{"formula": "WMo3N4", "sg": "P-6m2", "case": "neutral W vacancy, 32-atom cell, from the pure elements", "xc": "PBEsol", "formation energy E_f [eV]": 0.95}
{"formula": "Bi3SbTe6", "sg": "Pm", "xc": "r²SCAN0", "calculated band gap [eV]": 1.41}
{"formula": "ScInGaN3", "sg": "P3m1", "case": "Ge substituting for Ga, 1 in 4", "xc": "r2SCAN", "remark": "doubtful: it includes the strain energy of another functional's geometry", "substitutional energy [eV]": 1.66}
{"formula": "CoPd", "sg": "Pmmm", "case": "(110) surface, 8.5 Å film", "xc": "optB88-vdW", "D(E) averaged from about 0.2 eV below to about 0.2 eV above EF [states/eV per atom]": 0.986, "spin polarization around the Fermi energy [%]": -62.01, "maximum local spin moment [Bohr magnetons]": 1.893}
{"formula": "(001) palladium surface", "case": "5.9 Å thick film", "xc": "PBE", "electron work function [eV]": 5.11, "lab value": "Pd (Fm-3m): work function = 4.98 eV"}
{"formula": "alpha-MoO3", "sg": "Pnma", "case": "sheet, 2 layers", "xc": "HSE06@PBE", "calculated band gap [eV]": 3.26, "lab value": "bulk MoO3 (orthorhombic alpha-MoO3, Pnma): band gap = 3.2 eV"}
{"formula": "Ga2PAs", "sg": "Pmn21, #31", "xc": "PBE", "atomic volume [Å³ per atom]": 22.2}
{"formula": "(11-20) Co3Ge2 surface", "sg": "P-6m2, #187", "case": "7.7 Å thick film", "xc": "PBEsol", "D(E) averaged from about 0.2 eV below to about 0.2 eV above EF [states/eV per atom]": 1.100, "spin polarization around the Fermi energy [%]": -38.36, "maximum local spin moment [Bohr magnetons]": 0.963}
{"formula": "(100) hafnium oxide surface", "sg": "P42/nmc, #137", "case": "10.7 Å thick film", "xc": "PBE", "calculated band gap [eV]": 3.73, "lab value": "bulk HfO2 (monoclinic, P21/c): band gap = 5.7 eV"}
{"formula": "InAl3P2As2", "sg": "Pm, #6", "xc": "PBE", "atomic volume [Å³ per atom]": 23.5}
{"formula": "ferroelectric LiNbO3", "sg": "R3c", "xc": "HSE06", "calculated band gap [eV]": 4.87, "lab value": "optical gap = 3.8 eV (single crystal, approximate, absorption edge at 330 nm)"}
{"formula": "(100) Zr2CaBaO6 surface", "sg": "Imm2, #44", "case": "11.7 Å thick film", "xc": "rigid-ion Morse (force field)", "γ_surf [J m⁻²]": 1.86}
{"formula": "(10-10) tungsten mononitride surface", "sg": "P63mc, #186", "case": "7.5 Å thick film", "xc": "PBEsol", "D(E) averaged from about 0.4 eV below to about 0.4 eV above EF [states/eV per atom]": 0.574}
{"formula": "NbTaN2", "sg": "C2, #5", "xc": "PET-OMat-S (machine-learned potential)", "Debye temperature from elastic wave velocities [K]": 644.8}
{"formula": "B2 CuPd", "xc": "PBE", "atomic volume [Å³ per atom]": 13.7, "lab value": "volume = 13.34 Å³/atom (diffraction)"}
{"formula": "La3SiI5", "sg": "P-1", "xc": "LDA", "calculated band gap [eV]": 0.36}